ScPdGa [Cmcm] by SevenNet-0 (machine-learned potential) => volume 17.7 Å³ per atom
Hf₂SnS₂Se₄ [P3m1] by MACE-MPA-0+D3(BJ) (machine-learned potential) (remark: without LO-TO splitting) => top optical phonon 311 cm⁻¹
AlBNP [P3m1] by r²SCAN (remark: without LO-TO splitting) => top optical phonon 834 cm⁻¹
GeTe₂ [P6₃mc] by rVV10 (remark: without LO-TO splitting) => top optical phonon 151 cm⁻¹
Nb-W-Pd compound NbWPd₂ [Pmmm] by r²SCAN => volume 15.6 Å³ per atom
InAl₇N₅AsP₂ [Pm], +2% uniaxial strain along [010] by r²SCAN => lowest optical phonon at the zone centre (negative if imaginary) 80.88 cm⁻¹
312 MAX phase Ti₃C₂Ge, -1.6% biaxial strain in the (0001) plane by r²SCAN+SOC => density of states within about 0.4 eV of the Fermi level 0.307 states/eV per atom, energy relative to the unstrained cell 8.601 meV/atom, mean in-plane stress, positive in tension -7.104 GPa
ordered Hf₀.₂₅Zr₀.₅Ti₀.₂₅O₂ [P4̄2m], -0.5% biaxial strain in the (100) plane by GW (G0W0@r²SCAN) => calculated band gap 5.39 eV
CsCuC2 [P4/mmm] by rev-vdW-DF2 (remark: without LO-TO splitting) => top optical phonon 1938 cm⁻¹ [observed: CsCuC2 (P42/mmc): highest zone-centre phonon 1945 cm⁻¹ (powder, Raman)]
Ti-Nb-Al compound TiNb₃Al₄ [Pm] by r²SCAN => energy of formation -0.34 eV per atom
ordered AgIn₀.₅Ga₀.₅Br₂I₂ [P1] by LDA (remark: doubtful: it includes the strain energy of another functional's geometry) => energy of mixing from AgGaBr2I2 and AgInBr2I2 in the P1 structure 0.829 meV/atom
Pb₄HgS₃Se₂ [R3m] by AM05 => volume 25.7 Å³ per atom
DyIrSi3 [I4mm], +2% uniaxial strain along [100], other dimensions held by MVS (remark: doubtful: the cells may be in different spin or electronic states, so their differences needn't come from the stated change) => net moment 0.95 μB per atom
β-Ga₂O₃ by mBJ => calculated band gap 4.51 eV [observed: band gap 4.85 eV (300 K)]
V₃PdN (vanadium palladium nitride) [Pm3̄m] by LDA => volume 11.5 Å³ per atom
BaMgO₂ (barium magnesium oxide) [P4/nmm] by B3PW91 => calculated band gap 4.51 eV